Simulation summary

In the lab, Al2Se3 (Cc) shows a formation enthalpy of -566.8 kJ/mol, or -1.175 eV/atom (powder, 298 K, tabulated standard enthalpy of formation). HSEsol predicts that Al2Se3 (space group Pna21, no. 33) has a formation enthalpy of -0.98 eV per atom. PBE predicts that SrTcSi (space group P4/nmm) has a V/N of 25.2 Å³/atom. r²SCAN predicts that H5KMn2 (space group P-62m, no. 189) has a theoretical band gap of 0.58 eV. r2SCAN+rVV10 gives Fe2CoPt (space group Fm-3m) a largest atomic magnetic moment of 3.22 μ_B, a saturation magnetization of 2.01 T, a magnitude of the spin polarisation P at the Fermi energy of 75 % and an energy gain of the FM state over the most stable alternative spin configuration of 108 meV per magnetic atom. PBE predicts that Mg5Pt6ScSn3 (space group P3m1, no. 156) has a mass density of 9.54 g/cm3, an atomisation energy per atom of 4.40 eV per atom and a DOS(EF) of 0.40 per eV per atom. HSE06 gives AgO4Re (space group I41/amd, no. 141) a theoretical band gap of 4.28 eV. r²SCAN predicts that Fe2Ni5Si (space group P4/mmm, no. 123) has a bulk modulus B0 of 212 GPa. r²SCAN gives NPaS (space group P4/nmm, no. 129) a mass density of 9.36 g/cm3 and an atomisation energy per atom of 6.82 eV per atom. In the lab, O7P2Si (P21/c) shows a volume of 11.01 Å³/atom (diffraction). r²SCAN predicts that O7P2Si (space group P63/m, no. 176) has a V/N of 11.6 Å³/atom. r²SCAN predicts that NaMn2PN4 (space group I-42m) has a formation enthalpy of -0.59 eV per atom. Experiment gives Mn2O3 (cubic, Ia-3) a formation enthalpy of -959 kJ/mol. r2SCAN+rVV10 predicts that Mn2O3 (space group C2/c, no. 15) has a formation enthalpy of -2.09 eV per atom. Experiment gives Cl3Cr (phase not stated) a Curie temperature of 13 K (monolayer). r2SCAN+U+rVV10 fit to orders, Monte Carlo predicts that rhombohedral Cl3Cr has a Curie temperature from energy mapping of 34 K. HSE06 predicts that CuHf2N3 (space group Cmcm, no. 63) has a theoretical band gap of 0.53 eV. r2SCAN+U predicts that LiMnO6Si2 (space group C2/c, no. 15) has a largest atomic magnetic moment of 3.30 μ_B, a saturation magnetization of 0.00 T and an energy gain of the FM state over the most stable alternative spin configuration of -1 meV per magnetic atom. the Hubbard-I limit (on PBEsol, with multiplets scaled as the lanthanides' are) gives CoSi2U (space group Cmcm, no. 63) a Hubbard-I f-ion valence of 4 and a Hubbard-I charge-transfer energy ΔCT (filled bands → f shell) of 0.8 eV. HSE06 gives HgKO (space group I4/mmm, no. 139) a theoretical direct gap Eg^dir of 2.63 eV. r²SCAN gives BaMg4P4Yb (space group P-3m1, no. 164) a bulk modulus B0 of 59 GPa. PBEsol+DMFT at 600 K gives Ba4Mn3N6 (space group Pbcn, no. 60) (double counting: following, kelvin: 600) a spectral weight on magnetic ions normalised to the total at the poorer edge of the DMFT energy gap, assigned 0 if there is no gap or a broad band sets it of 0.0 %. PBE gives Br2GeLa2 (space group P-3m1, no. 164) a theoretical band gap of 0.45 eV. r²SCAN predicts that AgCuLi2O2 (space group Fmmm, no. 69) has a mass density of 4.94 g/cm3 and an atomisation energy per atom of 3.82 eV per atom. r²SCAN gives KO3Ru (space group R-3m, no. 166) a mass density of 4.59 g/cm3, a ΔE vs. competing phases of 27 meV per atom and an atomisation energy per atom of 4.54 eV per atom. r²SCAN gives KO5TaTi (space group P21/m, no. 11) a bulk modulus B0 of 81 GPa. PBE predicts that CsScTe2 (space group P63/mmc, no. 194) has a formation enthalpy of -1.24 eV per atom. As measured, ClHg (I4/mmm) has a volume of 27.35 Å³/atom (diffraction). r2SCAN+rVV10 predicts that ClHg (space group P21/c, no. 14) has a V/N of 26.1 Å³/atom.